Calculated properties

## α-PbO2-type tin dioxide (space group Pbcn, No. 60)
DFT-PBEsol results
remark: doubtful
harmonic mean of the directional hole effective masses: 2.249 m_0

## Al₂InN₃ (space group Immm, No. 71)
DFT (LDA) results
calculated min. direct gap: 2.216 eV

## Sn2GeSi3N8 (space group Pm)
DFT-PBE results
minimum distance from Sn to its nearest neighbors: 1.999 angstrom
longest Sn bond length in the first coordination shell: 2.088 angstrom

## monoclinic lithium metaborate, -1.5% uniaxial strain parallel to [001]
DFT-PBEsol results
unit-cell edge length a: 5.873 angstrom
lattice parameter b: 4.371 angstrom
lattice parameter c: 6.309 angstrom
mass density: 2.264 g/cm^3
mean nearest-neighbor separation: 1.498 angstrom
minimum distance from O to its nearest neighbors: 1.332 angstrom
experiment: LiBO2 (monoclinic, infinite BO2 chains, P21/c): a = 5.853, b = 4.346 Å (single crystal, P2_1/c setting, single-crystal XRD, on the paper's own axes); unstrained LiBO2 (P21/c): density 2.18 g/cm³

## MgCdZn₃O₅ (space group R3m, No. 160), (101̄0) biaxial strain, ε = -3%
DFT-PBE results
total energy per atom referenced to zero strain: 13.04 meV per atom
⟨σ∥⟩ (tension positive): -5.140 GPa

## BiRuO₃ (space group P4mm, No. 99)
rev-vdW-DF2 results
formation energy from the elements: -1.00 eV/atom

## KLaMg₂O₄ (space group P4/mmm, No. 123)
DFT-PBEsol results
effective mass of electrons: 0.33 m_0

## SnSb2Se2Te2 (space group R-3m), -0.8% biaxial strain in the (0001) plane
DFT (LDA) results
V/N: 27.2 Å3/atom

## magnesium titanate (MgTiO₃) (space group P4mm, No. 99)
PBE+D3(BJ) results
remark: doubtful
effective mass of electrons: 1.01 m_0

## HfZrTi₂N₄ (space group Pmmm, No. 47)
SevenNet-l3i5 (machine-learned potential) results
remark: without LO-TO splitting
highest-frequency Γ mode without LO–TO splitting: 573 1/cm

## ordered Hg₀.₄Zn₀.₆O (space group R3m, No. 160)
PBE+D3(BJ) results
calculated band gap: 0.00 eV

## rock-salt magnesium sulfide (space group Fm3̄m, No. 225)
HSE06@PBE results
calculated band gap: 3.84 eV

## Ba₂BiTaO₆ (space group Pmm2, No. 25)
rev-vdW-DF2 results
effective mass of electrons: 1.17 m_0

## potassium peroxide (KO) (space group P6̄2m, No. 189)
PBEsol+D3 results
V/N: 17.3 Å3/atom
experiment: KO (Cmce): volume 19.10 Å³/atom (diffraction)

## FeAl (space group Pm-3m)
PET-OMat-S (machine-learned potential) results
remark: without LO-TO splitting
highest-frequency Γ mode without LO–TO splitting: 342 1/cm

## Li₂AuIn (space group F4̄3m, No. 216), at 5 gigapascals
DFT (r2SCAN) results
unit-cell edge length a: 6.329 angstrom
mass density: 8.534 g/cm^3
mean nearest-neighbor separation: 2.740 angstrom
experiment: Li2AuIn (F-43m) at ambient pressure: a = 6.466 Å (diffraction)